First-principles data

* fcc CrH2: DFT-PBEsol (remark: not the ground state; doubtful) largest spin moment on one atom 0.475 μB, Drude plasma energy (mean over directions) 5.970 eV
* rock-salt CrN: HSEsol (remark: not the ground state) largest spin moment on one atom 2.887 μB; vs expt.: ordered moment = 2.4 μB (for Cr, in the orthorhombic phase below the Néel point, by neutron diffraction)
* AgCrS2 (space group P-3m1, trigonal): LDA+U largest spin moment on one atom 2.964 μB; vs expt.: AgCrS2 (R3m): ordered moment = 2.66 μB (for Cr, 1.5 K, neutron powder diffraction)
* CrSBr (space group Pmmn, orthorhombic): vdW-DF-cx largest spin moment on one atom 2.871 μB; vs expt.: ordered moment = 3.09 μB (orthorhombic FeOCl-type, for Cr, 1.8 K, neutron powder diffraction)
* orthorhombic PVO4 (space group Cmcm, orthorhombic), -2.4% uniaxial strain along [100]: DFT-PBE (remark: not the ground state) largest spin moment on one atom 1.504 μB, energy relative to the unstrained cell 4.398 meV/atom, uniaxial stress, positive in tension -5.257 GPa; vs expt.: PVO4 (Cmcm): ordered moment = 0.8 μB (for V, at 2 K, by neutron diffraction, on a powder)
* RbK2Fe3F9 (space group P63/mmc, hexagonal): DFT-r2SCAN largest spin moment on one atom 3.710 μB
* Sr2GeMnO6 (space group P-3m1), at 1.5 GPa: DFT-PBEsol (remark: not the ground state) largest spin moment on one atom 2.363 μB
* Cr4S3Se3 (space group R3), +1.6% uniaxial strain along [0001], other dimensions held: DFT-PBE largest spin moment on one atom 3.185 μB
* MnTe (space group P63/mmc, hexagonal), +3% biaxial strain in the (11-20) plane: DFT-r2SCAN largest spin moment on one atom 4.065 μB; vs expt.: MnTe (P63/mmc): ordered moment = 4.62 μB (for Mn, at 2 K, by neutron diffraction, on a single crystal)
* Ti3VO8 (space group Immm), -1% uniaxial strain along [010]: DFT-PBE largest spin moment on one atom 0.881 μB, energy relative to the unstrained cell 1.383 meV/atom, uniaxial stress, positive in tension -3.900 GPa
* TlInVO4 (space group P-3m1, trigonal): PBE+U largest spin moment on one atom 0.000 μB
* Sr3CrNiO6 (space group R-3c, rhombohedral): DFT-r2SCAN largest spin moment on one atom 1.990 μB
* NaFeF3 (space group Cmcm, orthorhombic), +1% biaxial strain in the (010) plane: DFT-PBE largest spin moment on one atom 3.564 μB; vs expt.: unstrained NaFeF3 (Pnma): ordered moment = 4.242 μB (for Fe, powder neutron diffraction)
* Na3Sr2VO6 (space group Fddd, orthorhombic): PBE+U largest spin moment on one atom 0.000 μB
* LaCrO3 (space group R-3c, rhombohedral), -0.75% uniaxial strain along [0001]: DFT-PBEsol largest spin moment on one atom 2.527 μB, energy relative to the unstrained cell 0.511 meV/atom, uniaxial stress, positive in tension -1.738 GPa; vs expt.: unstrained LaCrO3 (perovskite, Pnma): ordered moment = 2.8 μB (for Cr)
* lepidocrocite (HFeO2) (space group Cmcm, orthorhombic): LAK (remark: not the ground state) largest spin moment on one atom 4.205 μB; vs expt.: HFeO2 (α (goethite), Pnma): ordered moment = 4 μB (for Fe)
* Rb2CrGe3O9 (space group R3, rhombohedral): DFT-r2SCAN largest spin moment on one atom 2.060 μB
* CrFeBr6, two-dimensional (2D) nanosheet, +1.6% biaxial strain in its plane: rSCAN (remark: not the ground state) largest spin moment on one atom 3.912 μB
* Zr6Fe8Cu15 (space group Fm-3m): DFT-PBE largest spin moment on one atom 2.410 μB
* CrCo10Cu4Sn5 (space group R-3m, rhombohedral): DFT-PBE largest spin moment on one atom 2.280 μB
* Mn2TeSe (space group P3m1, trigonal), spins alternating (11-20) planes: HSE03 largest spin moment on one atom 4.397 μB
* Cr2Co3O8 (space group Cmce, orthorhombic): PBE+U largest spin moment on one atom 2.560 μB
* BiMnO3 (space group R3m, rhombohedral): DFT-PBEsol largest spin moment on one atom 3.584 μB; vs expt.: BiMnO3 (monoclinic perovskite, C2): ordered moment = 3.2 μB (for Mn, 20 K, neutron powder diffraction)
* FeNiSi4 (space group P4/mmm, tetragonal): DFT-PBE largest spin moment on one atom 0.000 μB